PBEsol run on Li₂VScO₄ (P2/m) finished: total magnetic moment per atom = 0.25 μB/atom
AM05 run on MnFe2Ni3 (P2/m), -2.25% biaxial strain in the (001) plane finished: total magnetic moment per atom = 1.31 μB/atom
PBE run on SnGeRhVTe₆, sheet, under an in-plane biaxial strain of +4.8% finished: total magnetic moment per atom = 0.20 μB/atom
PBEsol run on Mn₂P (dimanganese phosphide) (P6̄2m) finished: total magnetic moment per atom = 1.14 μB/atom
HSE06 run on AsVO₄ (Cmcm) finished: total magnetic moment per atom = 0.33 μB/atom
PBE run on Ti₂Nb₃CrN₆ (P3m1) finished: total magnetic moment per atom = 0.18 μB/atom
r2SCAN+D3(BJ)-ATM run on Na₄CuPdF₈ (P1̄), +1.2% (001) biaxial strain finished: total magnetic moment per atom = 0.07 μB/atom
r2SCAN run on Mn₂Ir₄HgGe (R3̄m), +1.5% (0001) biaxial strain finished: total magnetic moment per atom = 1.06 μB/atom
PBEsol run on PdCo (R3̄m) (remark: not the ground state) finished: total magnetic moment per atom = 0.00 μB/atom [expt.: PdCo (alloy, Fm-3m): saturation moment per atom = 1.165 μB (magnetic induction)]
r2SCAN run on Ni₈PI (P4̄), lattice parameters set to Pd₈PI values finished: total magnetic moment per atom = 0.46 μB/atom
LAK run on hematite (ferric oxide), FM spin arrangement finished: total magnetic moment per atom = 2.00 μB/atom [expt.: Fe2O3 (α (hematite), R-3c): saturation moment per atom = 0.002 μB (in a saturating field, along perpendicular to [111], weak ferromagnetic moment of canted antiferromagnet)]
PBE run on MnCo₂TiO₆ (R3) finished: total magnetic moment per atom = 0.30 μB/atom
PBEsol run on L12 Fe3Ni (Pm-3m) finished: total magnetic moment per atom = 1.47 μB/atom
PBEsol run on WNbCo₄ (F4̄3m) (remark: doubtful) finished: total magnetic moment per atom = 0.14 μB/atom
PBEsol run on HfVO₄ (Pc), at 7.5 GPa finished: total magnetic moment per atom = 0.17 μB/atom
PBE run on Mn₂YNbO₆ (Cc) finished: total magnetic moment per atom = 1.00 μB/atom
HSEsol run on V2S3Se, sheet finished: total magnetic moment per atom = 0.33 μB/atom
TPSS run on TiNbO₄ (I4̄m2) finished: total magnetic moment per atom = 0.11 μB/atom
r2SCAN run on Gd3AlC (Pm-3m), +0.5% biaxial strain in the (001) plane finished: total magnetic moment per atom = 4.25 μB/atom
PBE run on VPtSSe₃ (P3m1), -1.5% (0001) biaxial strain finished: total magnetic moment per atom = 0.20 μB/atom
PBE run on Hf₃CrC₂N₂ (P4mm), +1% (001) biaxial strain finished: total magnetic moment per atom = 0.36 μB/atom
PW91 run on Fe₂P (diiron phosphide) (Fm3̄m), lattice parameters set to Ir₂P values finished: total magnetic moment per atom = 0.90 μB/atom [expt.: unstrained Fe2P (hexagonal, P-62m): saturation moment per atom = 0.98 μB]
PBE run on MnFeO₃ (R3c) finished: total magnetic moment per atom = 1.52 μB/atom
PBEsol run on Y₃Ni₁₃B₂ (P6/mmm), at 4.5 GPa finished: total magnetic moment per atom = 0.05 μB/atom [expt.: Y3Ni13B2 (phase not stated) at ambient pressure: saturation moment per atom = 0.0139 μB (5 K, in 5 T, weak ferromagnetism)]